Computed values

Li2MgZnBi2 [P-4m2] | DFT-HSE06 | calculated VBM–CBM gap 0.33 eV
ordered ScSe0.5S0.5 [R-3m] | PET-OMat-S (machine-learned potential) | K_0 87 GPa
WMoSiGe3 [Amm2] | PBEsol+DMFT | largest local d moment surviving at long times in the paramagnet 0.056 μ_B | highest instantaneous on-site magnetic moment of the d electrons 1.697 μ_B | quasiparticle mass renormalization 1.036
ordered Ge0.75Si0.25 [P3m1] | SCAN | calculated minimum direct band gap 0.239 eV
Rb2SnCl2Br4 [C2/m] | DFT-PBEsol | one-third of the trace of the high-frequency dielectric tensor 3.362 | isotropically averaged refractive index n(λ → ∞) 1.833
Bi2SeTe2 [C2/m] | optB88-vdW | calculated VBM–CBM gap 0.27 eV; vs measured: Bi2SeTe2 (tetradymite, rhombohedral, R-3m): band gap 0.26 eV (powder, 300 K, diffuse reflectance FT-IR)
Zn2TiSnO6 [R3] | DFT-r2SCAN (remark: without LO-TO splitting) | top zone-centre optical mode 672 cm⁻¹
Y3AlN4 [R3m], cell parameters taken from In3AlN4 | DFT-HSE06 | calculated VBM–CBM gap 2.92 eV
AlBP2 [R3m], 6 GPa | DFT-PBEsol (remark: doubtful: the gap is so narrow that the bands may be crossed or inverted) | calculated minimum direct band gap 1.459 eV
Mg2HgZn3Te6 [P3m1] | PET-OMat-S (machine-learned potential) | G_VRH 15.31 GPa | polycrystalline Young's modulus (Hill) 40.37 GPa | c11 57.66 GPa | c12 28.47 GPa | c13 22.90 GPa | c33 69.85 GPa
TiMoSi2 [Pmm2] | DFT-PBEsol | DOS within ~0.2 eV of E_F 0.456 states/eV per atom | mean carrier speed at the Fermi energy 5.242 10⁵ m/s | G_VRH 81.33 GPa | polycrystalline Young's modulus (Hill) 211.5 GPa | isotropically averaged Drude plasma energy 5.348 eV | product of resistivity and electron mean free path, averaged over directions 10.79 10⁻¹⁶ Ω m²
MgLa2Y [P4mm], +1.6% biaxial (001) strain at constant perpendicular cell length | DFT-HSE06 (remark: without LO-TO splitting) | top zone-centre optical mode 208 cm⁻¹
Ca6Se3O2 [C2/m] | DFT-HSE06 | mean O-site bond distance (CN = 6) 2.575 angstrom
Hf2ReS3Te3 [P3m1] | vdW-DF-cx (remark: doubtful: it includes the strain energy of another functional's geometry) | E_form -0.80 eV/atom
FrCsAt2 [P4/mmm], -1.6% (001) biaxial strain | DFT-PBEsol | lowest optical phonon frequency at Γ (imaginary shown as negative) 30.68 cm⁻¹ | one-third of the trace of the high-frequency dielectric tensor 4.037 | isotropically averaged refractive index n(λ → ∞) 2.009 | optical anisotropy Δn (n_e − n_o) 0.000
Sn2Si3Ge5 [R3m], +1.5% shear strain between [0001] and [1-100] | DFT (LDA) | elastic strain energy 0.698 meV/atom | shear stress τ 0.648 GPa